{"compound": "Zr", "space_group": "Fm-3m", "method": "PBE", "lattice constant a [Å]": 4.529, "density [g/cm³]": 6.522, "mean distance to the nearest neighbour [Å]": 3.203, "shortest distance between two atoms [Å]": 3.203, "expt.": "Zr (P63/mmc): density 6.51 g/cm³"}
{"compound": "MnNiSeTe", "space_group": "P3m1, no. 156", "method": "PBE", "remark": "doubtful", "lattice constant a [Å]": 3.895, "lattice constant c [Å]": 5.737}
{"compound": "Tl2CO", "space_group": "P3m1", "system": "N substituting for O, 1 in 9", "method": "PBEsol", "lattice constant a [Å]": 3.752, "lattice constant c [Å]": 5.950, "mean distance from the doped site to its 4 nearest neighbours [Å]": 2.264, "change in volume per atom [%]": -0.345}
{"compound": "Li2MgPb", "space_group": "P63/mmc, no. 194", "method": "PBEsol", "lattice constant a [Å]": 4.864, "lattice constant c [Å]": 8.631, "density [g/cm³]": 4.608, "mean distance to the nearest neighbour [Å]": 2.834, "shortest distance between two atoms [Å]": 2.808}
{"compound": "Sn2GeSiO8", "space_group": "Cmm2, no. 35", "method": "PBEsol", "lattice constant a [Å]": 6.407, "lattice constant b [Å]": 6.422, "lattice constant c [Å]": 6.027}
{"compound": "ordered Ge0.5Si0.5P", "system": "2D sheet", "method": "PBEsol", "lattice constant a [Å]": 3.555, "lattice constant b [Å]": 10.51, "mean distance to the nearest neighbour [Å]": 2.295, "height between the outermost atoms [Å]": 4.836, "mean distance from Ge to its 4 nearest neighbours [Å]": 2.355}
{"compound": "MoPtNi", "space_group": "Imm2", "method": "PBEsol", "lattice constant a [Å]": 2.696, "lattice constant b [Å]": 3.756, "lattice constant c [Å]": 7.983, "density [g/cm³]": 14.37, "mean distance to the nearest neighbour [Å]": 2.620, "shortest distance between two atoms [Å]": 2.612}
{"compound": "CdIn6As4Sb3", "space_group": "P1, no. 1", "system": "near configuration", "method": "r2SCAN", "lattice constant a [Å]": 7.696, "lattice constant b [Å]": 11.74, "lattice constant c [Å]": 11.77, "shortest distance between the two Cd atoms [Å]": 4.188}
{"compound": "ordered In0.5Ga0.5P", "space_group": "P3m1, no. 156", "system": "Cd_Ga center (site 3 of 3), 11.1% Cd doping", "method": "PBE", "lattice constant a [Å]": 4.068, "lattice constant c [Å]": 19.95, "mean distance from the doped site to its 4 nearest neighbours [Å]": 2.581, "change in volume per atom [%]": 0.890}
{"compound": "rutile-type silicon(IV) oxide", "system": "P_O center, substitution level 1/16", "method": "r2SCAN", "lattice constant a [Å]": 4.426, "lattice constant c [Å]": 2.693, "mean distance from the doped site to its 3 nearest neighbours [Å]": 2.119, "change in volume per atom [%]": 12.34}
{"compound": "LiGaS2", "space_group": "P-3m1", "system": "Br substituting for S, 1 in 18", "method": "PBEsol", "lattice constant a [Å]": 3.531, "lattice constant c [Å]": 6.082, "mean distance from the doped site to its 6 nearest neighbours [Å]": 2.732, "change in volume per atom [%]": 1.916}
{"compound": "FeCoNi", "system": "thin (001)-oriented layer, around 12 Å in thickness, indices relative to the ordered structure's axes", "method": "PBE", "lattice constant a [Å]": 2.709, "lattice constant b [Å]": 4.115, "mean distance to the nearest neighbour [Å]": 2.442, "height between the outermost atoms [Å]": 10.18}
{"compound": "ordered MoS0.5Se1.5", "space_group": "P-6m2, no. 187", "method": "PBE+D3(BJ)", "lattice constant a [Å]": 3.243, "lattice constant c [Å]": 25.12}
{"compound": "o-phosphoric anhydride", "method": "PBEsol", "lattice constant a [Å]": 8.134, "lattice constant b [Å]": 16.43, "lattice constant c [Å]": 5.396, "expt.": "a = 8.115, b = 16.314, c = 5.265 Å (diffraction, on the paper's own axes)"}
{"compound": "ordered Sc0.5In0.5N", "space_group": "R-3m, no. 166", "method": "PBEsol", "lattice constant a [Å]": 3.246, "lattice constant c [Å]": 15.54, "density [g/cm³]": 6.597, "mean distance to the nearest neighbour [Å]": 2.260, "shortest distance between two atoms [Å]": 2.241}
{"compound": "Ca2Ni5Zn5", "space_group": "P-3m1, no. 164", "method": "PBEsol", "lattice constant a [Å]": 5.017, "lattice constant c [Å]": 8.068, "density [g/cm³]": 6.614, "mean distance to the nearest neighbour [Å]": 2.523, "mean distance from Ca to its 19 nearest neighbours [Å]": 3.138}